{"compound": "(11-20)-oriented Ga2GeTe surface", "space_group": "No. 160", "system": "8.3 Å thick film", "method": "PBE+D3(BJ)", "electron affinity [eV]": 4.1}
{"compound": "(010)-oriented GeSc2Se2Te2 surface", "space_group": "No. 44", "system": "5.7 Å thick film", "method": "PBE", "electron affinity [eV]": 4.2}
{"compound": "BSb", "system": "(110) film, about 8 Å thick", "method": "PBEsol", "electron affinity [eV]": 4.6}
{"compound": "InB2N3", "space_group": "No. 167", "system": "free-standing 2D crystal, thickness 1 layer", "method": "HSE06@PBE", "electron affinity [eV]": 1.7}
{"compound": "(11-20)-oriented BaAl2P2 surface", "space_group": "No. 194", "system": "4.0 Å thick film", "method": "BLYP", "electron affinity [eV]": 1.4}
{"compound": "(11-20)-oriented ordered CdS0.25Se0.25Te0.5 surface", "space_group": "No. 160", "system": "8.8 Å thick film", "method": "PBEsol", "electron affinity [eV]": 4.1}
{"compound": "(001)-oriented rutile titanium(IV) oxide surface", "space_group": "No. 136", "system": "7.4 Å thick film", "method": "revPBE", "electron affinity [eV]": 3.9, "observed": "TiO2 (rutile, P42/mnm): electron affinity = 3.9 eV (approximate)"}
{"compound": "(010)-oriented ordered In0.25Ga0.75As0.75Sb0.25 surface", "space_group": "No. 8", "system": "6.2 Å thick film", "method": "PBEsol", "electron affinity [eV]": 4.8}
{"compound": "(110)-oriented zinc blende aluminum monophosphide surface", "space_group": "No. 216", "system": "15.5 Å thick film", "method": "PBEsol", "electron affinity [eV]": 4.6}
{"compound": "(0001)-oriented alpha-gallium sesquioxide surface", "space_group": "No. 167", "system": "9.0 Å thick film", "method": "PBEsol", "electron affinity [eV]": 4.1, "observed": "Ga2O3 (β): electron affinity = 4 eV (bulk)"}
{"compound": "beta-indium(II) selenide", "system": "free-standing 2D crystal, 3-layer-thick film", "method": "PBE+D3", "electron affinity [eV]": 4.6, "observed": "InSe (layered, R3m): electron affinity = 4.45 eV (few layers)"}
{"compound": "matlockite-type bismuth(III) oxychloride", "system": "free-standing 2D crystal, thickness 1 layer", "method": "HSE06@PBE", "electron affinity [eV]": 4.4}
{"compound": "AgSbSeTe", "space_group": "P3m1", "system": "(11-20) surface, 8.5 Å film", "method": "PBE", "electron affinity [eV]": 4.2}
{"compound": "(11-20)-oriented ordered Mg0.5Zn0.5Se surface", "space_group": "No. 160", "system": "4.1 Å thick film", "method": "LDA", "electron affinity [eV]": 3.6}
{"compound": "rock-salt SnTe", "space_group": "Fm-3m", "system": "(001) surface, 12.8 Å film", "method": "PBE", "electron affinity [eV]": 3.6, "observed": "SnTe (cubic, Fm-3m): electron affinity = 4.5 eV (298 K)"}
{"compound": "(11-20)-oriented ordered AlAs0.5Sb0.5 surface", "space_group": "No. 160", "system": "12.7 Å thick film", "method": "HSE06", "electron affinity [eV]": 4.0}
{"compound": "(11-20)-oriented Li2FCl surface", "space_group": "No. 156", "system": "10.7 Å thick film", "method": "RPBE", "electron affinity [eV]": 1.6}
{"compound": "(11-20)-oriented ordered In0.6Al0.4As0.2Sb0.8 surface", "space_group": "No. 160", "system": "8.9 Å thick film", "method": "PBEsol", "electron affinity [eV]": 4.0}
{"compound": "molybdic anhydride-II", "system": "free-standing 2D crystal, 3-layer-thick film", "method": "HSEsol", "electron affinity [eV]": 6.4, "observed": "MoO3 (Pnma): electron affinity = 6.4 eV"}
{"compound": "(100)-oriented BeCdSn2P4 surface", "space_group": "No. 82", "system": "14.2 Å thick film", "method": "r2SCAN+rVV10", "electron affinity [eV]": 4.7}
{"compound": "(111)-oriented Mg2OsH6 surface", "space_group": "No. 225", "system": "3.8 Å thick film", "method": "HSE06@PBE", "electron affinity [eV]": 1.0}
{"compound": "(11-20)-oriented wurtzite indium mononitride surface", "space_group": "No. 186", "system": "5.4 Å thick film", "method": "PBE+D3(BJ)", "electron affinity [eV]": 4.8, "observed": "InN (P63mc): electron affinity = 5.8 eV"}
{"compound": "Hf2PSeSCl", "system": "free-standing 2D crystal", "method": "HSE06", "remark": "doubtful", "electron affinity [eV]": 4.9}
{"compound": "ordered GeSe0.75S0.25", "system": "free-standing 2D crystal", "method": "MS2", "electron affinity [eV]": 3.4}
{"compound": "Sn3S4Se2", "space_group": "No. 8", "system": "free-standing 2D crystal, 2-layer-thick film", "method": "LDA", "remark": "doubtful", "electron affinity [eV]": 5.2}
{"compound": "orthorhombic tridymite (silicon(IV) oxide)", "space_group": "No. 20", "system": "(110)-oriented surface, 13.2 Å thick film", "method": "PBE", "electron affinity [eV]": 4.9, "observed": "SiO2 (amorphous): electron affinity = 0.9 eV (298 K)"}
{"compound": "SnZnTe2", "space_group": "R3m", "system": "sheet, 2 layers", "method": "PBE+D3(BJ)", "remark": "doubtful", "electron affinity [eV]": 5.3}
{"compound": "GST-124 (GeSb2Te4)", "space_group": "No. 160", "system": "free-standing 2D crystal, thickness 1 layer", "method": "LDA", "remark": "doubtful", "electron affinity [eV]": 4.5}
{"compound": "(001)-oriented ordered Mg0.5Zn0.5O surface", "space_group": "No. 141", "system": "10.6 Å thick film", "method": "LDA", "electron affinity [eV]": 3.2}
{"compound": "MgHgZn3S5", "space_group": "R3m", "system": "(11-20) surface, 7.8 Å film", "method": "PBE+D3", "electron affinity [eV]": 3.7}
{"compound": "(11-20)-oriented Al3PAs2 surface", "space_group": "No. 156", "system": "8.0 Å thick film", "method": "PBE+D3(BJ)", "electron affinity [eV]": 4.3}
{"compound": "chromium thiobromide (CrSBr)", "system": "free-standing 2D crystal", "method": "r2SCAN", "electron affinity [eV]": 5.3}